DFT results

ordered Cd0.6Hg0.4Se(11-20) slab in No. 160, film thickness 4.3 Å | HSE06 | ⟨dNN⟩ 2.575 Å | extent of the slab's atomic coordinates along the surface normal 2.614 Å | minimum interatomic distance 2.572 Å
AgC2GaV4 in No. 187 | HSE06 | near-Fermi-level density of states (DOS, window half-width ≈ 0.2 eV) 0.390 states/eV per atom
HgSiO3 in R-3c | PBEsol | elastic tensor component C33 423.4 GPa | elastic tensor component C44 83.92 GPa | largest normal-mode wavenumber at the simulation cell's Brillouin-zone center 753.0 cm^-1 | median optical excitation energy 8.892 eV | ν (Hill average) 0.299 | longitudinal sound velocity vl (polycrystalline) 6.322 km/s
SrCaPtAu in F-43m | PBEsol | average volume per atom 23.3 Å^3/atom
BaBi4Br2O6 in No. 139, neutral O vacancy (V(O)) (next to 4 Bi), calculated in a cell of 26 atoms | r²SCAN+D3(BJ) | near-Fermi-level density of states (DOS, window half-width ≈ 0.4 eV) 0.183 states/eV per atom
RhSn in P63/mmc, (10-10) surface, 10.1 Å film | r²SCAN+SOC (remark: doubtful) | near-Fermi-level density of states (DOS, window half-width ≈ 0.2 eV) 0.303 states/eV per atom
Al6Ca4O13 in No. 217, Ti substituting for Ca (Ti(Ca)), substitution level 1/8 | DD-RSH-CAM | calculated energy gap between occupied and unoccupied states 4.072 eV | net magnetic moment of the simulation cell (spin only) 2 Bohr magnetons | maximum local spin moment 1.723 Bohr magnetons
ordered Sc0.25In0.25Al0.5N(010) slab in No. 12, film thickness 6.1 Å | HSE06 | calculated band gap 1.55 eV
CsNaPo(100) slab in No. 129, film thickness 5.4 Å | r²SCAN | valence band maximum below the vacuum level 3.09 eV
Al3Co3Si4 in No. 229, Zn substituting for Al (Zn(Al)), substitution level 1/12 | r²SCAN-L | near-Fermi-level density of states (DOS, window half-width ≈ 0.4 eV) 0.296 states/eV per atom
MnFe2Ni3 in Amm2, (110) surface, 6.1 Å film | r²SCAN | WF 4.02 eV
Ca2O6ScTa in No. 225 | MACE-MPA-0 (machine-learned potential) | average volume per atom 13.2 Å^3/atom
VMo3B4 in Pm | SevenNet-0 (machine-learned potential) | bulk modulus 295 GPa
Ruddlesden–Popper O7Sr3V2 | r²SCAN | near-Fermi-level density of states (DOS, window half-width ≈ 0.4 eV) 0.315 states/eV per atom
B2Fe2La3N3 in No. 139 | PBEsol (remark: without LO-TO splitting) | highest-frequency Γ mode without LO–TO splitting 950 cm^-1
Au3Hf2Rh in No. 99, neutral Au vacancy (V(Au)) (next to 1 Au, 5 Hf and 4 Rh), 24-atom host supercell, chemical potentials taken from the elemental phases | LDA (remark: doubtful) | E_f 2.13 eV
2H-S2Ta, Gd substituting for Ta (Gd(Ta)), 12.5% Gd-doped | r²SCAN+D3(BJ) | near-Fermi-level density of states (DOS, window half-width ≈ 0.4 eV) 0.389 states/eV per atom | spin polarization near EF 8.90 % | net magnetic moment of the simulation cell (spin only) 5.338 Bohr magnetons | maximum local spin moment 6.984 Bohr magnetons
CaFe2PSi, (100) slab, ca. 8 Å thick | HSE06 | magnetic moment 1.00 μB per atom
CaCuY2(110) slab in No. 123, film thickness 7.4 Å | HSE06 | calculated band gap 0.00 eV
CoInMg3 in No. 123 | PBEsol | ΔHf 0.19 eV per atom
Hf2PdPt9 in No. 123, neutral C interstitial defect (C(i)), calculated in a cell of 24 atoms | r²SCAN-L (remark: doubtful) | near-Fermi-level density of states (DOS, window half-width ≈ 0.4 eV) 0.540 states/eV per atom
CaAl2Si2-type BaMg2As2 in P-3m1, (11-20) surface, 8.9 Å film | HSE12s+SOC (remark: doubtful: it includes the strain energy of another functional's geometry) | surface energy per unit area 0.71 J m-2
C2N2NbTi3 in No. 160, Si substituting for C (Si(C)) (next to 6 Ti), substitution level 1/8 | SevenNet-l3i5 (machine-learned potential) | substitutional energy 2.81 eV
cubic CaO3Si perovskite in No. 221 | PBEsol | average volume per atom 9.1 Å^3/atom; vs experimental value: CaO3Si (P-1): volume 13.36 Å³/atom (diffraction)
Cd2Pb2Se5Sn(11-20) slab in No. 166, film thickness 6.3 Å | TASK | valence band maximum below the vacuum level 4.10 eV
Al6CuPt3 in No. 156, neutral B interstitial defect (B(i)), calculated in a cell of 40 atoms | r²SCAN+SOC | near-Fermi-level density of states (DOS, window half-width ≈ 0.4 eV) 0.175 states/eV per atom
BeHgS2 in Pna21, (100) surface, 12.8 Å film | HSE06 | calculated band gap 2.72 eV
Sc3RhCu2 in P-3m1, (10-10) surface, 7.8 Å film | r²SCAN | WF 3.43 eV
As3BGa3N(010) slab in No. 8, film thickness 7.3 Å | HSE06 | calculated band gap 1.73 eV
Ca2CuPt3 in No. 166 | HSEsol | near-Fermi-level density of states (DOS, window half-width ≈ 0.4 eV) 0.391 states/eV per atom
Fe3W in No. 221 | r²SCAN | magnetic moment 0.97 μB per atom
CaCu2La2O6(101) slab in No. 139, film thickness 11.1 Å | HSEsol (remark: doubtful) | WF 4.63 eV